We ran PET-MAD-S 1.6 (machine-learned potential) on Ga3AlP2Sb2 (P3m1, No. 156) (remark: without LO-TO splitting) and found that its top optical phonon is 427 cm⁻¹.
We ran PBEsol+D3 on CdZnTe2 (P3m1, No. 156) (remark: without LO-TO splitting) and found that its top optical phonon is 182 cm⁻¹.
When luzonite-type In3GaAs4 (P-43m, No. 215) is calculated with GGA-PBEsol, the energy of formation is -0.2 eV per atom.
When a two-dimensional crystal of Ga2Te2ClI is calculated with PW91 (remark: doubtful), the electron affinity is 4.0 eV.
We ran GGA-PBE on wurtzite InN (P63mc) and found that its bulk modulus is 124 GPa. In experiments on it, the bulk modulus is 139 GPa (wurtzite, from measured elastic constants).
When SrLa (Cmmm, No. 65) is calculated with GGA-PBEsol, the calculated band gap is 0.0 eV.
We ran SevenNet-l3i5+D3(BJ) (machine-learned potential) on Ga4Te2SeS (P3m1) and found that its shear modulus (Hill average) is 9.78 GPa, its Young's modulus (Hill average) is 26.18 GPa, its elastic constant C11 is 59.14 GPa, its elastic constant C12 is 30.78 GPa, its elastic constant C13 is 15.62 GPa and its elastic constant C33 is 27.10 GPa.
We ran PET-OMat-S (machine-learned potential) on NaLaPI (P4/mmm, No. 123) and found that its lowest optical phonon at the zone centre (negative if imaginary) is -71.41 cm⁻¹.
We ran PBE+D3(BJ) on InS (F-43m) (at 1.5 GPa) and found that its volume is 29 Å³ per atom. Experimentally, InS (Pnnm) at ambient pressure has a volume of 23.29 Å³/atom (diffraction).
When TiHf2VO8 (Pmmm, No. 47) is calculated with LDA, the density of states within about 0.4 eV of the Fermi level is 0.246 states/eV per atom, the spin polarisation near the Fermi level is 91.34 % and the largest spin moment on one atom is 0.977 μB.
We ran RPBE on LaRe3Si2 (P6/mmm) (remark: doubtful) and found that its density of states within about 0.2 eV of the Fermi level is 0.752 states/eV per atom.
When Ga3RuC4 (Immm) is calculated with MACE-MPA-0 (machine-learned potential), the bulk modulus is 110 GPa.
When Al2TeSe (P6_3mc, No. 186) is calculated with r²SCAN+D3(BJ), the bulk modulus is 28 GPa.
We ran LDA on AlB2N3 (P63mc) (remark: without LO-TO splitting) and found that its top optical phonon is 1255 cm⁻¹.
When LiAl (Fd-3m, No. 227) (using the LiGa cell parameters) is calculated with AM05, the density of states within about 0.2 eV of the Fermi level is 0.176 states/eV per atom and the mean Fermi velocity is 5.264 10⁵ m/s.
When ZrHfSi2 (P2_1/m, No. 11) is calculated with GGA-PBEsol, the mean distance from the Hf site to its 7 nearest neighbours is 2.748 Å.
We ran r²SCAN on 4H-SrMnO3 (remark: not the ground state) and found that its net moment is 0.6 μB per atom.
We ran LDA on Sn5Ge3O8 (Cm) (at 1.5 GPa) and found that its calculated smallest direct gap is 1.665 eV.
We ran GGA-PBE on Mg5Zn2O7 (C2/m) (+3% biaxial strain in the (100) plane, other dimensions held) and found that its mean electron mass is 0.27 electron masses.
We ran SevenNet-l3i5 (machine-learned potential) on RuCo7 (Amm2, No. 38) (uniaxial strain ε = +2% along [010]) and found that its volume is 12 Å³ per atom.
When CaCdAsCl (P-6m2, No. 187) is calculated with GGA-PBE, the volume is 30 Å³ per atom.
When Ca2Cl3Br (P3m1, No. 156) is calculated with PBE+D3(BJ), the hole mass (harmonic mean over directions) is 1.415 m_e, the shear modulus (Hill average) is 9.38 GPa, the Young's modulus (Hill average) is 23.76 GPa, the elastic constant C11 is 46.91 GPa and the elastic constant C12 is 12.49 GPa.
We ran GGA-PBEsol on HgZnS2 (R3m) (-0.8% biaxial strain in the (11-20) plane) and found that its calculated smallest direct gap is 0.363 eV.
When SrCaO2 (R-3m) is calculated with GGA-PBE, the elastic Debye temperature is 516.1 K.
When Ca7La (P-6m2, No. 187) (-2% biaxial strain parallel to (0001)) is calculated with TPSS, the density of states within about 0.2 eV of the Fermi level is 1.474 states/eV per atom.
When MoAl2 (P4/mmm, No. 123) (-0.75% biaxial strain parallel to (001)) is calculated with GGA-PBE (remark: without LO-TO splitting), the top optical phonon is 380 cm⁻¹.
We ran SevenNet-l3i5 (machine-learned potential) on ScInO3 (R32, No. 155) (remark: without LO-TO splitting) and found that its top optical phonon is 588 cm⁻¹.
When MgO (P6_3/mmc, No. 194) is calculated with rSCAN, the volume is 18 Å³ per atom. When MgO (Fm-3m) is measured, the volume is 9.35 Å³/atom (300 K, diffraction).
When Sn5Ge4C (R3m, No. 160) is calculated with GGA-PBE (remark: doubtful), the density of states within about 0.2 eV of the Fermi level is 0.141 states/eV per atom.
We ran GGA-PBEsol on CsW2N6 (Fd-3m, No. 227) (using the CsW2O6 cell parameters) and found that its density of states within about 0.4 eV of the Fermi level is 0.915 states/eV per atom.
We ran GGA-PBE on SrHfSb2Te2 (P4mm, No. 99) and found that its lattice constant a is 4.266 Å, its lattice constant c is 9.527 Å, its density is 7.325 g/cm³ and its mean distance to the nearest neighbour is 3.081 Å.
When Hf3ZrO8 (P2/m, No. 10) is calculated with LAK, the hole mass (harmonic mean over directions) is 1.954 m_e.